{"formula": "TiTa₃Nb₂C₃", "sg": "Cm", "xc": "PBEsol", "theoretical band gap [eV]": 0.00}
{"formula": "ordered PbZr₀.₅Ti₀.₅O₃", "sg": "P4/mmm", "xc": "PBEsol", "theoretical band gap [eV]": 2.21}
{"formula": "Ca2CuO2Cl2", "sg": "I4/mmm", "case": "+1% biaxial strain in the (001) plane", "xc": "MS2", "theoretical band gap [eV]": 0.00, "observed": "unstrained Ca2CuO2Cl2 (I4/mmm): band gap 2.0 eV (single crystal, 77 K, scanning tunnelling spectroscopy)"}
{"formula": "AlGe2TaO6", "sg": "Fm-3m", "xc": "AM05", "theoretical band gap [eV]": 2.03}
{"formula": "CaZnAsI", "sg": "P3m1", "xc": "HSE06", "theoretical band gap [eV]": 0.53}
{"formula": "orthorhombic calcium chloride", "sg": "Pnnm", "xc": "GW (G0W0@PBE)", "theoretical band gap [eV]": 8.21, "observed": "band gap 10.5 eV (single crystal, XPS and quantum yield)"}
{"formula": "ordered GeS₀.₂₅Se₀.₇₅", "sg": "Pmc2₁", "case": "-3% uniaxial strain along [100]", "xc": "HSE06@PBE", "theoretical band gap [eV]": 1.30, "observed": "GeS0.25Se0.75 (alloy, Pnma): band gap 1.27 eV (nanostructure, diffuse reflectance)"}
{"formula": "KLaZr₂O₆", "sg": "I-42m", "case": "+0.8% biaxial strain in the (001) plane", "xc": "PBEsol", "theoretical band gap [eV]": 3.40}